C18H10F4 (P-1): calculated and measured properties

Volume: calculated: r2SCAN+rVV10 9.7 Å³/atom | measured: 10.46 Å³/atom (296 K, diffraction)